DFT results

[PET-OMAD-S+D3(BJ) (machine-learned potential)] GeSi7C8 (space group P-4m2) (remark: without LO-TO splitting): top optical phonon = 911 cm-1
[PBEsol] BaPtSe6 (space group P-1): energy of formation = -0.53 eV/atom
[PET-OMat-S (machine-learned potential)] As1 Ba4 Cl5 (space group No. 71): volume = 37.7 Å³/atom
[rVV10] C2 Ge1 O4 (space group No. 15): energy of formation = -1.23 eV/atom
[PET-OMat-S (machine-learned potential)] Hg1 Mg2 Se4 Zn1 (space group No. 156) (remark: without LO-TO splitting): top optical phonon = 303 cm-1
[TM] Ga1 Nb1 (space group No. 63): mean Fermi velocity = 4.524 10⁵ m/s
[r2SCAN] NbRuFe4 (space group F-43m): density = 8.767 g/cm³, mean distance to the nearest neighbour = 2.544 Å, lattice constant a = 6.813 Å, mean distance from the Nb site to its 16 nearest neighbours = 2.856 Å
[PET-OMat-S (machine-learned potential)] Mo1 Si6 Zr2 (space group No. 21): energy of formation = -0.48 eV/atom
[rVV10] PtCl3I (space group C2/m), -1.2% biaxial strain in the (001) plane: lattice constant a = 11.00 Å, lattice constant b = 7.558 Å, lattice constant c = 7.961 Å, density = 5.633 g/cm³, mean distance to the nearest neighbour = 2.451 Å, shortest distance from Cl to its first shell of neighbours = 2.373 Å
[PBEsol] In1 Lu1 O8 W2 (space group No. 164), on the lattice of ScInW2O8: computed band gap = 3.22 eV
[OFR2] As2 Ca2 Ge1 Pd4 Si1 (space group No. 38): volume = 18.1 Å³/atom
[MACE-MPA-0 (machine-learned potential)] B1 Mg1 Rh3 (space group No. 38) (remark: without LO-TO splitting): top optical phonon = 552 cm-1
[PBEsol] α-cristobalite aluminium phosphate: lowest optical phonon at the zone centre (negative if imaginary) = 40.85 cm⁻¹
[PBEsol] CaMgSe2 (space group R3m): hole mass (harmonic mean over directions) = 0.369 m_e, shear modulus (Hill average) = 32.33 GPa, Young's modulus (Hill average) = 81.52 GPa, elastic constant C11 = 98.14 GPa, elastic constant C12 = 38.25 GPa
[HSE06] Al1 As2 In3 N2 (space group No. 5): volume = 19.3 Å³/atom
[PBEsol] C2 Co4 Cu1 Fe1 Sc2 (space group No. 139): volume = 10.9 Å³/atom
[r2SCAN] Ba1 Bi2 La1 Pt2 (space group No. 164): computed band gap = 0.00 eV
[r2SCAN] scheelite-type BaMoO4 (space group I41/a), +2.4% uniaxial strain along [100]: static permittivity = 9.5; vs measured: unstrained BaMoO4 (I41/a): static permittivity 9.3 (ceramic, microwave frequency)
[HSE06] Ga1 Mn1 Rh2 (space group No. 225), +0.75% uniaxial strain along [001]: density of states within about 0.2 eV of the Fermi level = 0.264 states/eV per atom, spin polarisation near the Fermi level = 2.57 %, largest spin moment on one atom = 4.224 μB, energy relative to the unstrained cell = 0.460 meV/atom, uniaxial stress, positive in tension = 1.441 GPa
[HSE06] Ba1 Mg1 Zn1 (space group No. 129) (remark: doubtful: it includes the strain energy of another functional's geometry): energy of formation = -0.14 eV/atom
[SevenNet-l3i5 (machine-learned potential)] barium thiosilicate (space group No. 11): bulk modulus = 22 GPa
[r2SCAN] Ni3 Ti1 (space group No. 221), on the lattice of TiRh3: lowest optical phonon at the zone centre (negative if imaginary) = 123.6 cm⁻¹
[r2SCAN] Co3 Fe1 Pd2 (space group No. 10), on the lattice of FeCo3Ni2: net moment = 1.49 μB/atom
[GW (G0W0 from r2SCAN)] Au1 Ga1 Ti1 (space group No. 216): computed band gap = 0.79 eV
[HSE06] Mg2ScTaO6 (space group R3), -0.75% biaxial strain in the (0001) plane: computed smallest direct gap = 6.264 eV
[mBEEF] As2 Cd2 P1 Sb1 Si2 (space group No. 5), -1% uniaxial strain along [010]: energy relative to the unstrained cell = 0.590 meV/atom, uniaxial stress, positive in tension = -0.690 GPa
[r2SCAN] zinc silicon nitride (space group No. 166), +1% uniaxial strain along [0001]: volume = 8.6 Å³/atom
[r2SCAN] K3 O9 Sb1 Ta2 (space group No. 164): volume = 12.6 Å³/atom
[LDA] Au3 Fe1 (space group No. 139) (remark: doubtful: it includes the strain energy of another functional's geometry): energy of formation = 0.21 eV/atom
[HSE06] M'-yttrium tantalate, -1.5% biaxial strain in the (010) plane: computed smallest direct gap = 6.124 eV; vs measured: unstrained YTaO4 (C2/c): optical gap 5.0 eV (single crystal, absorption edge from Tauc plots of polarized transmittance)
[HSE06] H1 N1 Ti1 (space group No. 216): density = 4.191 g/cm³, mean distance to the nearest neighbour = 2.008 Å, lattice constant a = 4.636 Å, mean distance from the Ti site to its 8 nearest neighbours = 2.008 Å
[r2SCAN] Pd1 Rh1 (space group No. 123): volume = 14.3 Å³/atom